Cs4Au4I3Br9 [Amm2] was studied in DFT (PBEsol), where its formation energy equals -1.00 eV atom⁻¹.
SrAgBiSe3 [P2_1/m] was studied in DFT (PBEsol), where its formation energy equals -0.85 eV atom⁻¹.
BaCo2F6 [P-31m] was studied in DFT (r2SCAN), where its formation energy equals -2.88 eV atom⁻¹.
Pb3Hg3SeTe5 [Cm] was studied in DFT (r2SCAN), where its formation energy equals -0.26 eV atom⁻¹.
Within DFT (r2SCAN), Mn4Ir2Co4NiPdGa4 [I-42m] is found to have a formation energy of -0.42 eV atom⁻¹.
CrCu8 [I4/mmm] was studied in r2SCAN+rVV10, where its formation energy equals 0.07 eV atom⁻¹.
Within SevenNet-l3i5 (machine-learned potential), V4MnIr5 [P4/mmm] is found to have a formation energy of -0.48 eV atom⁻¹.
Within hybrid DFT (HSE06), Mo5Al [C2/m] is found to have a formation energy of -0.08 eV atom⁻¹.
Mn4FeNi15 [P4/mmm] was studied in DFT (PBEsol), where its formation energy equals -0.09 eV atom⁻¹.
ZrTiN2 [I4_1/amd] was studied in DFT-LDA (remark: doubtful: it includes the strain energy of another functional's geometry), where its formation energy equals -2.10 eV atom⁻¹.
UTi2O6 [C2/m] was studied in hybrid DFT (HSE06) (remark: doubtful: it includes the strain energy of another functional's geometry), where its formation energy equals -3.41 eV atom⁻¹. As measured, it has a formation enthalpy of -3.429 eV per atom (for the composition U₀.₉₇Ti₂.₀₃O₆, at 298 K, by oxide melt solution calorimetry).
Within MS-PBEl, TaNbC [P3m1] (remark: doubtful: it includes the strain energy of another functional's geometry) is found to have a formation energy of -0.57 eV atom⁻¹.
Within r2SCAN+rVV10, Sc5Co [C2/m] is found to have a formation energy of -0.06 eV atom⁻¹.
Within DFT (r2SCAN), MgPt5Al2 [I4/mmm] is found to have a formation energy of -0.92 eV atom⁻¹.
Mg2Ag3In [Cmmm] was studied in hybrid DFT (HSE06) (remark: doubtful: it includes the strain energy of another functional's geometry), where its formation energy equals -0.19 eV atom⁻¹.
Within SevenNet-l3i5 (machine-learned potential), Ta6AuSb [P-4m2] is found to have a formation energy of -0.08 eV atom⁻¹.
Within DFT (r2SCAN), NiAgCu2 [I4/mmm] is found to have a formation energy of 0.16 eV atom⁻¹.
Pd6Pt2Zn3Cd [I4mm] was studied in DFT-LDA (remark: doubtful: it includes the strain energy of another functional's geometry), where its formation energy equals -0.35 eV atom⁻¹.
Within PET-OMat-S (machine-learned potential), MgTmSn [I4/mmm] is found to have a formation energy of -0.52 eV atom⁻¹.
Ti3MoAl2 [Cmmm] was studied in DFT (r2SCAN), where its formation energy equals -0.41 eV atom⁻¹.
SiGe [Pnnm] was studied in rMS-RPBEl (remark: doubtful: it includes the strain energy of another functional's geometry), where its formation energy equals 0.03 eV atom⁻¹.
Ca3RhSn3 [C2/m] was studied in DFT (r2SCAN), where its formation energy equals -0.75 eV atom⁻¹.
SrSbAsO6 [P312] was studied in r2SCAN+rVV10, where its formation energy equals -2.05 eV atom⁻¹.
CaTiF6 [Fm-3m] was studied in PET-MAD-S 1.6 (machine-learned potential), where its formation energy equals -3.93 eV atom⁻¹.